DFT results

[GGA-PBEsol] AlInSc₂N₄ (R3̄m), -1% uniaxial deformation along [0001]: mean transverse strain = 0.196 %
[GGA-PBE] Rb3K3Ag2O2 (P-4m2): calculated smallest direct gap = 0.212 eV
[PET-MAD-S 1.6 (machine-learned potential)] thortveitite-type Cd2As2O7 (C2/m): volume = 14 Å³/atom; vs measured: volume = 13.55 Å³/atom (293 K, diffraction)
[GGA-PBEsol] AlTlMg₂Cl₈ (Cmmm), at a pressure of 1.5 GPa: volume = 23 Å³/atom
[GGA-PBEsol] SrTiN2 (P-6m2): density of states within about 0.2 eV of the Fermi level = 0.244 states/eV per atom, mean Fermi velocity = 2.465 10⁵ m/s
[LDA (VWN)] Nb₂TaN₃ (Immm), at a pressure of 2 GPa: density of states within about 0.2 eV of the Fermi level = 0.460 states/eV per atom
[PET-MAD-S 1.6 (machine-learned potential)] Sn₃Sb₄ (P6₃/m): shear modulus (Hill average) = 5.48 GPa, Young's modulus (Hill average) = 14.64 GPa, elastic constant C11 = 18.97 GPa, elastic constant C12 = 12.21 GPa, elastic constant C13 = 10.45 GPa, elastic constant C33 = 32.24 GPa
[GGA-PBEsol] NbCu₃S₂Te₂ (Cmm2): energy of formation = -0.3 eV/atom
[GGA-PBE] GeSi₅C₆ (P3m1), with the lattice vectors of SnSi₅C₆: mean electron mass = 0.44 m_e
[PET-OMat-S (machine-learned potential)] 2H-AlCuO₂, under biaxial strain of -1.2% in the (0001) plane (remark: without LO-TO splitting): top optical phonon = 828 cm-1; vs measured: unstrained AlCuO2 (delafossite, R-3m): highest zone-centre phonon = 767 cm⁻¹ (powder, Raman spectroscopy)
[GGA-PBE] Sm3Mn4Co7B4 (Cmmm): lattice constant a = 5.150 Å, lattice constant b = 8.802 Å, lattice constant c = 9.989 Å
[DFT-LDA] TiMnO₄ (Cmmm): lattice constant a = 6.281 Å, lattice constant b = 6.333 Å, lattice constant c = 2.864 Å, density = 4.863 g/cm³, mean distance to the nearest neighbour = 1.876 Å, shortest distance from O to its first shell of neighbours = 1.865 Å
[GGA-PBE] GaYN2 (P3m1) (remark: doubtful): hole mass (harmonic mean over directions) = 1.724 m_e
[r²SCAN] TaW2 (Fmmm) (remark: without LO-TO splitting): top optical phonon = 195 cm-1
[r²SCAN] Ga₄N₃Sb (P3m1), at a pressure of 0.5 GPa: density of states within about 0.2 eV of the Fermi level = 0.127 states/eV per atom
[PBE+D3(BJ)] rock-salt InSe (Fm-3m): bulk modulus = 56 GPa; vs measured: bulk modulus = 51.2 GPa (rock-salt, high-pressure phase, equation of state extrapolated to zero pressure, powder XRD)
[GGA-PBEsol] SiGe5N8 (Pm), -2% biaxial strain in the (010) plane: longest distance from Si to its first shell of neighbours = 1.775 Å, strain normal to the (010) plane = 0.994 %
[PET-MAD-S 1.6 (machine-learned potential)] Ga4P3As (P3m1): energy of formation = -0.5 eV/atom
[PBE+D3] cubic BAs: volume = 14 Å³/atom; vs measured: volume = 13.63 Å³/atom (diffraction)
[r²SCAN] ordered Sn₀.₄Si₀.₆ (Cm), under biaxial strain of -1% in the (001) plane: lattice constant a = 13.58 Å, lattice constant b = 4.101 Å, lattice constant c = 10.24 Å, density = 4.262 g/cm³, mean distance to the nearest neighbour = 2.471 Å, shortest distance from Si to its first shell of neighbours = 2.358 Å
[GGA-PBE] Ti₃TaSi₂Ge₂ (Pmmm): lattice constant a = 3.653 Å, lattice constant b = 4.579 Å, lattice constant c = 7.536 Å, density = 6.928 g/cm³, mean distance to the nearest neighbour = 2.616 Å
[PBE+D3(BJ)] Sb₂Te₃ (R3̄m): lowest optical phonon at the zone centre (negative if imaginary) = 52.22 cm⁻¹
[GGA-PBEsol] wurtzite GaP, under biaxial strain of +4.5% in the (112̄0) plane: volume = 21 Å³/atom; vs measured: unstrained GaP (F-43m): volume = 20.24 Å³/atom (diffraction)
[GGA-PBE] VTi₄CN₄ (R3m), under biaxial strain of +1.5% in the (0001) plane: calculated band gap = 0.0 eV
[GGA-PBEsol] TiSrO₃ (R3m): volume = 12 Å³/atom; vs measured: TiSrO3 (Pm-3m): volume = 11.91 Å³/atom (diffraction)
[vdW-DF-cx] MoNbTa₂Se₈ (P3m1) (remark: doubtful): density of states within about 0.4 eV of the Fermi level = 0.522 states/eV per atom
[PET-OMAD-S (machine-learned potential)] ScRh6C2S2 (Pm): energy of formation = -0.2 eV/atom
[optB88-vdW] Sn₂Rb₂O₅ (P4/mmm): lowest optical phonon at the zone centre (negative if imaginary) = 82.48 cm⁻¹
[PET-OMAD-S (machine-learned potential)] TaHf₄C₅ (R3̄m), under biaxial strain of +1% in the (101̄0) plane: volume = 12 Å³/atom
[SevenNet-0 (machine-learned potential)] GaEu₃O (Pm3̄m), +1.5% uniaxial deformation along [111]: volume = 25 Å³/atom
[HSE06@PBE] Zr₃Si₃N₈ (C2), at a pressure of 4 GPa: calculated smallest direct gap = 2.835 eV
[GGA-PBE] ZrSiSe₄ (P4̄m2), at a pressure of 0.5 GPa: volume = 23 Å³/atom